Calculated properties

When MgRb2Cl4 (I4/mmm) is calculated with r2SCAN+rVV10, the calculated band gap is 5.66 eV. We ran DFT (r2SCAN) on Sn3CuCa (Cmmm) and found that its density is 6.11 g/cm³, its energy above competing phases is 29 meV/atom, its cohesive energy is 3.46 eV/atom and its states at Fermi level is 0.30 per eV per atom. We ran r2SCAN+rVV10 on TiGeSb (P4/nmm) and found that its surface energy of the lowest termination of the easiest face is 0.89 J/m² and its work function of the lowest termination of the easiest face is 4.51 eV. We ran hybrid DFT (HSE06) on MoZrO5 (C2/c) and found that its net magnetic moment is 0.00 μB/atom. We ran DFT (r2SCAN) on HoCo2Ge2 (I4/mmm) and found that its formation energy is -0.56 eV/atom. We ran DFT (r2SCAN) on Y2FeGe4 (Amm2) and found that its density is 6.32 g/cm³, its energy above competing phases is 29 meV/atom, its cohesive energy is 4.64 eV/atom and its states at Fermi level is 0.39 per eV per atom. When MoSn2O6 (P42/mnm) is calculated with DFT (r2SCAN), the formation energy is -1.88 eV/atom. When YSeS (Immm) is calculated with DFT (r2SCAN), the volume is 24.0 Å³/atom. We ran r2SCAN, against HSE06's band edges on interstitial H in Ba5Sc6O14 (Cmc21) and found that its defect's donor level, below the conduction-band bottom is 1.91 eV, its defect's acceptor level, above the valence-band top is 3.15 eV, its defect's deepest level, from the nearer band edge is 1.91 eV and its formation energy of interstitial H⁺ at the valence-band top, from H2 gas is -2.01 eV. We ran DFT (r2SCAN) on Nb3InO9 (P21/c) and found that its shear modulus is 74 GPa and its Young's modulus is 182 GPa. When CuAu-type InCuTe2 is calculated with hybrid DFT (HSE06), the calculated least direct gap is 0.87 eV and the calculated band gap with spin-orbit coupling is 0.63 eV. When InCuTe2 (I-42d) is measured, the band gap is 0.95 eV. When Pt3Sr2O8 (C2/m) is calculated with DFT (r2SCAN), the net magnetic moment is 0.00 μB/atom. We ran RPBE on the Cu2LiSi (110) surface (Fm-3m) and found that its adsorption energy of H by RPBE is -0.39 eV. We ran r2SCAN+rVV10 on Bi2O6S (C2/c) and found that its density is 7.80 g/cm³, its energy above competing phases is -60 meV/atom and its cohesive energy is 4.36 eV/atom. When FeLa4Si5O18 (Pm) is calculated with DFT (r2SCAN), the shear modulus is 29 GPa and the Young's modulus is 74 GPa. When the (001) surface of NaNd(SO4)2 (P-1) is calculated with the study of adsorption in HSE06+D4 (starting from r2SCAN's structures), the adsorption energy of H2O by HSE06+D4 is -0.97 eV, the adsorption energy of NH3 by HSE06+D4 is -1.19 eV and the adsorption energy of H2O less that of NH3 by HSE06+D4 is 0.23 eV.